Yb2Ti2O7 in Fd-3m by GGA-PBE => m_spin(Yb) 0.77 μ_B; vs experiment: ordered moment = 0.87 μB (for Yb, neutron powder diffraction)
NaYbS2 in R-3m by r²SCAN => m_spin(Yb) 0.76 μ_B
ytterbium monophosphide in Fm-3m by optB86b-vdW => m_spin(Yb) 0.00 μ_B; vs experiment: ordered moment = 0.79 μB (for Yb)